First-principles data

monoclinic O2Zr (space group #14), -0.5% (010) biaxial strain by PET-OMat-S (machine-learned potential) => volume per atom 12.0 A^3/atom [measured: unstrained O2Zr (P21/c): volume = 11.70 Å³/atom (diffraction)]
AgCsF3 (space group #140), -3.6% (100) biaxial strain by r2SCAN => volume per atom 16.9 A^3/atom [measured: unstrained AgCsF3 (I4/mcm): volume = 17.94 Å³/atom (diffraction)]